Calculated properties

Ta2V3Si (space group P63/mmc) (+4.5% biaxial strain in the (0001) plane) was studied in DFT-r2SCAN, where its volume equals 15 Å³ per atom.
Within DFT-PBEsol, tetragonal AlTaO₄ (space group #115) is found to have a volume of 10 Å³ per atom. In experiments on AlTaO4 (C2/m), the volume is 11.73 Å³/atom (diffraction).
cubic YGe₂TaO₆ (space group #225) was studied in DFT-PBEsol, where its volume equals 14 Å³ per atom.
Within DFT (LDA), AgPO3 (space group R3m) is found to have a volume of 12 Å³ per atom. As measured, AgPO3 (P21/c) has a volume of 13.11 Å³/atom (diffraction).
Within DFT-r2SCAN, orthorhombic PVO₄ (space group #63) (spin polarization neglected) is found to have a volume of 10 Å³ per atom. Experiment gives PVO4 (Cmcm) a volume of 10.65 Å³/atom (diffraction).
hexagonal YNi₄B (space group #191) (under biaxial strain of +1.2% in the (101̄0) plane) was studied in PET-OMAD-S (machine-learned potential), where its volume equals 12 Å³ per atom.
tetragonal ordered AlAs₀.₅P₀.₅ (space group #115) (+3% [001] uniaxial strain) was studied in GFN1-xTB (tight binding), where its volume equals 22 Å³ per atom.
BaSrRu2O6 (space group Pmma) (Pmma order with 33% unlike pairs) was studied in DFT-PBEsol, where its volume equals 12 Å³ per atom.
tetragonal Sn₂CGe (space group #115) was studied in PET-OMAD-S (machine-learned potential), where its volume equals 22 Å³ per atom.
Cr2SSe (space group P4mm) was studied in DFT (LDA), where its volume equals 17 Å³ per atom.
Within DFT-PBE, rhombohedral LaFeCu₄In (space group #166) is found to have a volume of 17 Å³ per atom.
Within SevenNet-l3i5 (machine-learned potential), orthorhombic ordered W₀.₅Mo₀.₅N (space group #44) (+1% [100] uniaxial strain) is found to have a volume of 10 Å³ per atom.
Cd2AlNbS6 (space group R3) (-0.75% biaxial strain in the (11-20) plane) was studied in MACE-MPA-0 (machine-learned potential), where its volume equals 21 Å³ per atom.
rhombohedral Mg₂BiCl (space group #160) was studied in DFT-PBE, where its volume equals 28 Å³ per atom.
CoTe (space group P63/mmc) (+1.5% biaxial strain in the (0001) plane) was studied in DFT-PBE, where its volume equals 18 Å³ per atom.
tetragonal GaBP₂ (space group #115) (pressurized to 1.5 GPa) was studied in MACE-MPA-0 (machine-learned potential), where its volume equals 15 Å³ per atom.
Within r²SCAN+D3(BJ), trigonal ordered WS₁.₅Se₀.₅ (space group #164) (P3̄m1 ordering, 20% unlike pairs) is found to have a volume of 19 Å³ per atom.
Within DFT-PBE, rock-salt PbSe (under biaxial strain of -1% in the (111) plane) is found to have a volume of 30 Å³ per atom. As measured, unstrained PbSe (Fm-3m) has a volume of 28.45 Å³/atom (120 K, diffraction).
monoclinic ZrTiN₂O (space group #9) (under biaxial strain of -1% in the (001) plane) was studied in PET-OMAD-S+D3(BJ) (machine-learned potential), where its volume equals 11 Å³ per atom.
Within PET-OMAD-S (machine-learned potential), Zn2SSe (space group P3m1) is found to have a volume of 21 Å³ per atom.
Ni2NBr (space group P3m1) (at 5 GPa) was studied in DFT-PBEsol, where its volume equals 13 Å³ per atom.
monoclinic MgBi₂SnO₆ (space group #8) was studied in SevenNet-0 (machine-learned potential), where its volume equals 14 Å³ per atom.
cubic CaTiO₃ (space group #221) (pressurized to 8 GPa) was studied in CHGNet 0.3.0 (machine-learned potential), where its volume equals 11 Å³ per atom. Experimentally, CaTiO3 (Pnma) at ambient pressure has a volume of 11.17 Å³/atom (diffraction).
Within MACE-MPA-0 (machine-learned potential), monoclinic InGa₅N₄As₂ (space group #8) (+1.5% [010] uniaxial strain) is found to have a volume of 16 Å³ per atom.